Simulation summary

Task: estimate the LDA result for Fe2CrCSn (space group P4/mmm).
Answer: calculated band gap 0.00 eV

Q: What does TM give for AuHg2GaTe4 (space group I-42m)?
A: The calculated band gap is 0.00 eV.

Task: estimate the LDA result for orthorhombic TaAs$_2$BiO$_{10}$ (space group Fmm2) (at 8 GPa).
Answer: calculated band gap 0.00 eV

Q: What does HSE06+D3 give for triclinic C$_{10}$H$_3$Br$_2$Cl$_2$IN$_2$ (space group P1) (at 1 GPa)?
A: The calculated band gap is 4.05 eV.

Task: estimate the GGA-PBEsol result for orthorhombic CrPt$_3$ (space group Pmmn) (remark: not the ground state).
Answer: calculated band gap 0.00 eV

Task: estimate the vdW-DF3-opt2 result for tetragonal Ru$_2$NiAl$_2$ (space group I4mm) (+2.4% uniaxial strain along [001]).
Answer: calculated band gap 0.00 eV

Task: estimate the TM result for CuCrO2 (space group P63/mmc) (+1.5% biaxial strain in the (0001) plane).
Answer: calculated band gap 1.42 eV
When unstrained CuCrO2 (R-3m) is measured, the band gap is 3.2 eV.

Task: estimate the HSE12 result for monoclinic BeCd$_2$Te$_2$Se (space group Cm).
Answer: calculated band gap 1.91 eV

Task: estimate the r²SCAN result for monoclinic Ir$_2$Co$_8$NiRh (space group C2).
Answer: calculated band gap 0.00 eV

Q: What does HSE give for UAsS (space group P4/nmm)?
A: The calculated band gap is 0.00 eV.
Experiment gives it a band gap of 0 eV (a metal, no gap).

Task: estimate the optPBE-vdW result for SrCuNiP2 (space group F222) (I-4m2 order).
Answer: calculated band gap 0.00 eV

Q: What does SG4 give for kesterite-type Cu$_2$ZnSnS$_4$?
A: The calculated band gap is 0.18 eV.

Q: What does GGA-PBEsol give for trigonal Sr$_5$PbS$_6$ (space group P-31m)?
A: The calculated band gap is 2.31 eV.

Q: What does LAK give for rhombohedral Y$_4$Ti$_3$O$_{12}$ (space group R-3) (on the lattice of La4Ti3O12)?
A: The calculated band gap is 3.19 eV.

Task: estimate the GLLB-SC result for Ge4TeF6 (space group R3).
Answer: calculated band gap 2.37 eV

Task: estimate the LDA result for Cs2TaOBr5 (space group I4mm).
Answer: calculated band gap 1.55 eV